Calculated properties

## AlScLa<sub>2</sub>O<sub>6</sub> (R-3)
MACE-MPA-0 (machine-learned potential) results
K<sub>0</sub>: 174 GPa

## zinc-blende CdTe (F-43m)
vdW-DF-cx results
K<sub>0</sub>: 47 GPa
lab value: bulk modulus = 42 GPa (zincblende, powder, high-pressure XRD)

## ordered Sn<sub>0.25</sub>Si<sub>1.25</sub>Ge<sub>0.5</sub>C (Pm)
PET-MAD-S 1.6 (machine-learned potential) results
K<sub>0</sub>: 111 GPa

## Zr<sub>2</sub>HfSSe<sub>5</sub> (Cm)
PBE+D3(BJ) results
K<sub>0</sub>: 37 GPa

## PtZrS<sub>2</sub>Se<sub>2</sub> (Pm)
PBE+D3(BJ) results
K<sub>0</sub>: 43 GPa

## L10 CuNi (P4/mmm)
PET-OMat-S (machine-learned potential) results
K<sub>0</sub>: 178 GPa

## B1 YN
PET-MAD-S 1.6 (machine-learned potential) results
K<sub>0</sub>: 149 GPa

## NbTa<sub>2</sub>CN<sub>2</sub> (Amm2)
GGA-PBE results
K<sub>0</sub>: 290 GPa